vdW-DF2 predicts that ordered Sn₀.₂₅Si₀.₇₅ (No. 115) has a lowest q = 0 optical phonon frequency ν_opt (minus sign if imaginary) of 108.3 cm⁻¹.
DFT (r2SCAN) gives a free-standing 2D crystal of ordered W₀.₅Mo₀.₅S₂ a me* of 0.37 m0.
DFT (PBE) predicts that MoN₂Ti (No. 164) (on the lattice of WMoN2) has a DOS near EF (about ±0.2 eV) of 0.254 states/eV per atom and an average electron speed at the Fermi level of 3.678 10⁵ m/s.
DFT (PBEsol) predicts that BaFeF4 (Cmc21) has a mean atomic volume of 15 Å³/atom. When it is measured, the volume is 15.33 Å³/atom (diffraction).
DFT (r2SCAN) predicts that ordered In₀.₃₇₅Ga₀.₆₂₅N (No. 156) has a mean atomic volume of 13 Å³/atom.
MACE-MPA-0 (machine-learned potential) predicts that Nb3Mo3C4 (P4mm) has a lowest q = 0 optical phonon frequency ν_opt (minus sign if imaginary) of 81.12 cm⁻¹.
DFT (r2SCAN) predicts that BGaInN₃ (No. 156) has a mean atomic volume of 11 Å³/atom.
DFT (PBEsol) predicts that Se₈TaTiZr₂ (No. 12) (+1.5% biaxial strain in the (100) plane) (remark: doubtful: the average over energy may be far from the value at the Fermi level itself, and can even change the other way) has a DOS near EF (about ±0.4 eV) of 0.362 states/eV per atom.
DFT (PBEsol) gives LiNi₂Si (No. 194) a mean atomic volume of 12 Å³/atom.
DFT (PBE) predicts that Co₂Fe₂NiPd₃ (No. 10) has an a-axis length of 4.587 Å, a length of lattice vector b of 2.644 Å, a c-axis length of 8.715 Å, a density ρ of 9.687 g/cm3, a mean nearest-neighbour (NN) spacing of 2.577 Å and a conventional unit-cell parameter β of 99.84 deg.
Stillinger-Weber (force field) predicts that Cd₆S₃SeTe₂ (No. 156) (+1.5% biaxial strain in the (0001) plane) has an E_strain of 3.918 meV atom⁻¹ and an average in-plane stress (tensile positive) of 1.466 GPa.
PBE+D3(BJ) predicts that ordered Ga₀.₂₅Al₀.₇₅N (No. 6) has a direction-averaged hole mass mh (harmonic mean) of 0.696 m0.